Simulation summary

| crystal | symmetry | case | method | remark | result | measured |
|---|---|---|---|---|---|---|
| MgIn2SiN4 | I-42m | +0.8% biaxial strain in the (001) plane | HSE12 | - | calculated smallest direct gap 3.040 eV | - |
| Co₂As | I4/mmm | - | r²SCAN+rVV10 | doubtful | density of states within about 0.4 eV of the Fermi level 0.648 states/eV per atom | - |
| V2MnGa | Ama2 | - | PBEsol | - | volume 12 Å³ per atom | - |
| In₅AlAs₂P₄ | P1 | +1% (010) biaxial strain, out-of-plane dimension fixed | HSE06 | - | mean distance to the nearest neighbour 2.505 Å; shortest distance from As to its first shell of neighbours 2.483 Å; longest distance from As to its first shell of neighbours 2.666 Å | - |
| Ba2ZrGeO6 | P4/mmm | - | HSE12s | - | calculated smallest direct gap 5.394 eV; median energy of the optical transitions 11.33 eV | - |
| In₅Te₆ | C2/m | - | HSE06 | - | energy of formation -0.4 eV per atom | - |
| CrBO₄ | I4̄ | - | r²SCAN-L | - | net moment 0.2 μB per atom | - |
| ullmannite-type IrBiSe | - | ε_[111] = -0.8%, uniaxial | MS1 | - | mean electron mass 0.26 electron masses | - |
| ordered VS₀.₂₅Se₁.₅Te₀.₂₅ | Cm | - | r²SCAN+D3(BJ) | - | density of states within about 0.4 eV of the Fermi level 0.275 states/eV per atom; spin polarisation near the Fermi level -9.27 %; largest spin moment on one atom 1.143 μB | - |
| PbGe₄ | R3̄m | - | HSE06 | - | calculated band gap 0.0 eV | - |
| Mn3NbZn8 | P3m1 | at 10 GPa | r2SCAN | - | volume 13 Å³ per atom | - |
| M'-LuTaO₄ | - | - | HSE06 | doubtful: the result may have an error that comes from the set-up or the analysis | median energy of the optical transitions 10.63 eV | - |
| YIn₂AlSb₄ | I4/mmm | - | HSE06 | - | calculated band gap 0.0 eV | - |
| MgC₂ | P4₂/mnm | +0.8% isotropic strain within the (001) plane | HSE06 | - | lattice constant a 3.957 Å; lattice constant c 4.915 Å; density 2.086 g/cm³; mean distance to the nearest neighbour 1.555 Å; shortest distance from Mg to its first shell of neighbours 2.175 Å; longest distance from Mg to its first shell of neighbours 2.175 Å | unstrained MgC2 (tetragonal, P42/mnm): a = 3.92, c = 5.02 Å, density = 2.1 g/cm³ |
| Ba₄BiTe₂I | I4/mmm | - | LDA | - | bulk modulus 34 GPa | - |
| MgCu₂I₄ | I4̄2m | - | LDA | - | energy of formation -0.8 eV per atom | - |
| IrNiCuAl2 | P3m1 | at 3 GPa | LAK | - | density of states within about 0.2 eV of the Fermi level 0.427 states/eV per atom | - |
| CSe2 | P63/mmc | - | HSE06 | doubtful: it includes the strain energy of another functional's geometry | energy of formation 1.8 eV per atom | - |
| MnCo₂B₄ | Immm | moments alternating up-down-up-down | r2SCAN | - | largest spin moment on one atom 2.137 μB | - |
| Ga2B2P3Sb | R3m | +3% biaxial strain in the (0001) plane | PBEsol | doubtful: the gap is so narrow that the bands may be inverted | hole mass (harmonic mean over directions) 0.206 m_e | - |
| CuRuBr₆ | C2/m | - | vdW-DF2 | - | density of states within about 0.2 eV of the Fermi level 0.731 states/eV per atom; spin polarisation near the Fermi level -8.71 %; largest spin moment on one atom 1.136 μB | - |
| Ag2InAlSSe3 | P1 | - | r2SCAN | - | median energy of the optical transitions 5.367 eV | - |
| scheelite-type KTcO₄ | I4₁/a | +0.8% isotropic strain within the (001) plane | PBEsol | - | volume 17 Å³ per atom | unstrained KTcO4 (I41/a): volume = 16.99 Å³/atom (diffraction) |
| ordered Hf₀.₅Ti₀.₅CrN | Pm | +1.5% [100]/[010] shear strain | PBEsol | - | mean distance to the nearest neighbour 1.997 Å; shortest distance from Cr to its first shell of neighbours 1.942 Å; longest distance from Cr to its first shell of neighbours 1.982 Å | - |
| C₃H₆NSb | C2/c | pressure: 1 GPa | DD-RSH-CAM | - | calculated band gap 5.5 eV | - |
| ScIn₂Al₂As₅ | R3m | - | PBEsol | - | hole mass (harmonic mean over directions) 0.168 m_e | - |
| Zr₂TiCN₂ | P3m1 | +3.6% [0001]/[11̄00] shear strain | PET-OMAD-S (machine-learned potential) | - | energy relative to the unstrained cell 8.233 meV/atom; shear stress 6.394 GPa | - |
| Ni4In3Sn3 | P3m1 | - | LDA | doubtful: it includes the strain energy of another functional's geometry | energy of formation -0.2 eV per atom | - |
| HfGeSi₂O₈ | P3 | +1.6% isotropic strain within the (0001) plane | HSE06@PBE | - | calculated smallest direct gap 6.416 eV | - |
| ScHfPd4Si2 | Amm2 | - | HSE06 | - | energy of formation -1.0 eV per atom | - |
| SrYAuS3 | Cmcm | - | WC | doubtful: it includes the strain energy of another functional's geometry | energy of formation -1.6 eV per atom | - |
| Zr₅Ru₄Co | P4/mmm | pressure: 3 GPa | r2SCAN | - | volume 17 Å³ per atom | - |